β-InSe by SevenNet-0+D3(BJ) (machine-learned potential) (remark: without LO-TO splitting) -> maximum zone-center phonon frequency (no LO-TO splitting) 236 cm⁻¹ [experiment: highest zone-centre phonon = 227 cm⁻¹ (micro-Raman at room temperature)]